Computed values

In the lab, Ag3P11 (Cm) shows a density of 3.88 g/cm³ (monoclinic, X-ray density, X-ray diffraction). With hybrid DFT (HSE06), we obtain for monoclinic Ag<sub>3</sub>P<sub>11</sub> (space group Cm) an a-axis length of 13.00 Å, a lattice parameter b of 7.599 Å, a c of 6.659 Å, a theoretical density of 3.823 g/cm3, an avg. NN distance r<sub>NN</sub> of 2.251 Å and an angle β between the conventional lattice vectors a and c of 118.7 deg.

With EAM (force field), we obtain for cubic Zr<sub>3</sub>Ni (space group Pm-3n) a V/N of 20 Å³/atom.

With N12, we obtain for orthorhombic ScNbF<sub>8</sub> (space group Amm2) (remark: doubtful: it includes the strain energy of another functional's geometry) a formation energy per atom of -3.4 eV per atom.

Calculations on trigonal CaK<sub>2</sub>Se<sub>2</sub> (space group P-3m1) (-0.8% biaxial strain in the (10-10) plane) with DFT (LDA) yield a V/N of 29 Å³/atom.

Calculations on Ag5Zn2 (space group P-1) with PET-OMat-S (machine-learned potential) (remark: without LO-TO splitting) yield a highest phonon wavenumber at q = 0 (without LO–TO splitting) of 154 1/cm.

With HSE06+D3, we obtain for C2H3AgClN (space group P21/m) a shortest Ag–neighbor distance in the first coordination shell of 2.053 Å and a longest Ag bond length in the first coordination shell of 2.053 Å.

Calculations on W3S2Se2Te2 (space group P3m1) (at 1 GPa) with HSE06+D3 yield a calculated lowest direct band-gap energy E<sub>dir</sub> of 2.008 eV and an orientationally averaged effective hole mass (harmonic average) of 0.910 m_0.

With DFT (LDA), we obtain for trigonal Tl<sub>2</sub>LiMnH<sub>6</sub> (space group P-3m1) a lowest zone-center optical phonon frequency (negative if imaginary) of -115.1 1/cm.

Calculations on Co5Pd2Ni (space group R3m) with DFT (PBEsol) yield a V/N of 12 Å³/atom.

With SevenNet-0+D3(BJ) (machine-learned potential), we obtain for Cs2PbF2Br4 (space group C2/m) (remark: doubtful: it relaxed to a cell whose proportions differ from the given one's by over 8%) a formation energy per atom of -1.7 eV per atom.

Calculations on chalcopyrite-type zinc tin antimonide (+3% uniaxial strain along [100]) with PET-OMat-S (machine-learned potential) yield a V/N of 33 Å³/atom.

Experiment gives InAgSe2 (I-42d) a volume of 27.27 Å³/atom (diffraction). Calculations on tetragonal InAgSe<sub>2</sub> (space group P-42<sub>1</sub>m) with DFT (PBEsol) yield a V/N of 23 Å³/atom.

With DFT (PBEsol), we obtain for tetragonal Zn<sub>6</sub>CTeCl<sub>6</sub> (space group P4/mmm) a formation energy per atom of -0.4 eV per atom.

With MACE-MPA-0 (machine-learned potential), we obtain for trigonal CoNi<sub>4</sub>Al<sub>5</sub> (space group P3m1) (-3.6% biaxial strain in the (0001) plane) a V/N of 12 Å³/atom.

Measurements on MgGeO3 (phase not stated) find a formation enthalpy of -1208.3 kJ/mol (298 K). Calculations on MgGeO3 (space group P21/m) with vdW-DF-cx (remark: doubtful: it includes the strain energy of another functional's geometry) yield a formation energy per atom of -2.1 eV per atom.

With HSE06+D3, we obtain for orthorhombic GaSCl (space group Amm2) (+0.75% biaxial strain in the (001) plane) an a-axis length of 3.612 Å, a lattice parameter b of 7.168 Å, a c of 6.602 Å, a theoretical density of 2.667 g/cm3, an avg. NN distance r<sub>NN</sub> of 2.145 Å and a shortest Cl–neighbor distance in the first coordination shell of 2.123 Å.